First-principles data

Within revPBE, intermetallic TiNbCu2Al4 in P-4m2 is found to have a formation energy per atom of -0.20 eV/atom.
A two-dimensional (2D) nanosheet of Ce2TeI2 was studied in DFT-PBEsol, where its magnetization M equals 0.47 μB per atom.
AgAuYTlO4 in P3m1 (SL with (m, n) = (1, 1)) was studied in AM05 (remark: doubtful), where its N(E) within ~0.4 eV of EF equals 0.102 states/eV per atom.
Within WC, Ti2Pt2GeSi in P-4m2 is found to have an orientationally averaged effective hole mass (harmonic average) of 0.692 m0.
Within DFT-PBE, MgZnCd2O4 in Cm (1 + 1 superlattice) is found to have an average distance from Zn to its 4 nearest neighbors of 2.027 angstrom and an average distance from Mg to its 4 nearest neighbors of 2.015 angstrom.
Within SevenNet-l3i5 (machine-learned potential), MnCo3 in Pm-3m is found to have a mean atomic volume of 10.5 A^3/atom.
Within DFT (r2SCAN), bcc columbium is found to have a N(E) within ~0.4 eV of EF of 1.341 states/eV per atom, an intraband plasma frequency ωp (isotropic average) of 9.312 eV and a ρ0λ averaged over transport directions of 3.950 10⁻¹⁶ Ω m². When it is measured, the plasma energy is 7.91 eV (from infrared Drude fit, optical) and the product of resistivity and mean free path is 3.72 10⁻¹⁶ Ω m² (the material constant of Mayadas et al.).
A sheet of BN (two layers, parallel, N over B) was studied in r2SCAN+rVV10 (remark: doubtful), where its ionization energy equals 5.97 eV.
Zr2Ta2Si3Ge in Pm was studied in PET-MAD-S 1.6 (machine-learned potential), where its bulk elastic modulus equals 142 GPa.
Within DFT-PBE, iron nickel boride (FeNiB2) in Pmn2_1 is found to have a mean atomic volume of 7.9 A^3/atom.
Within SCAN, a two-dimensional (2D) nanosheet of tungsten(IV) sulfide (WS2) (2L, θ = 180°, S atop S) is found to have a calculated minimum vertical band gap of 1.942 eV.
Within DFT (r2SCAN), a two-dimensional (2D) nanosheet of NbSSe (parallel-stacked bilayer, Se on top of S) (remark: doubtful) is found to have a work function of 6.00 eV.
silver yttrium fluoride (AgYF4) in R-3m was studied in DFT-PBEsol, where its formation energy per atom equals -3.02 eV/atom.
intermetallic CaMg2Bi2 in P-3m1 was studied in WC, where its formation energy per atom equals -0.59 eV/atom.
Within DFT (r2SCAN), ordered InI0.5Br0.5 in Amm2 (SL with (m, n) = (3, 3)) is found to have a mean atomic volume of 35.3 A^3/atom.
Within PET-OMat-S (machine-learned potential), Mn2CoNiSi2 in P-6m2 (1 + 1 superlattice) is found to have a bulk elastic modulus of 184 GPa.
Within DFT (r2SCAN), a two-dimensional (2D) nanosheet of Pt3Se4Te2 (2L, θ = 180°, Se atop Te) is found to have a calculated energy gap of 0.00 eV.
strontium calcium nitride (SrCaN) in P2/m (SL with (m, n) = (1, 1)) was studied in r2SCAN+D3(BJ) (remark: doubtful: it includes the strain energy of another functional's geometry), where its formation energy per atom equals -0.84 eV/atom.
Within PBEsol+D3(BJ), a two-dimensional (2D) nanosheet of gallium monoselenide (GaSe) (double layer, 180° relative rotation, Se facing a hollow of the other layer) is found to have a CBM depth below vacuum of 4.07 eV.
Within DFT-PBEsol, lithium lanthanum cadmium antimonide (LiLaCdSb2) in Pmmm is found to have a formation energy per atom of -0.61 eV/atom.
A two-dimensional (2D) nanosheet of HfSTe (parallel-stacked bilayer, Te on top of Hf) was studied in PBE+D3(BJ) (remark: doubtful), where its work function equals 4.85 eV.
Within PBE+D3(BJ), a two-dimensional (2D) nanosheet of Zn2PI (parallel-stacked bilayer, I on top of P) is found to have an interlayer binding energy of the bilayer of 0.228 J/m2.
Within DFT-PBE, hafnium titanium nitride (HfTiN) in Cmmm (SL with (m, n) = (1, 1)) is found to have a calculated energy gap of 0.00 eV.
Within PET-OMAD-S (machine-learned potential), rock-salt MgS in Fm-3m is found to have a mean atomic volume of 17.4 A^3/atom. Experiment gives it a volume of 17.61 Å³/atom (diffraction).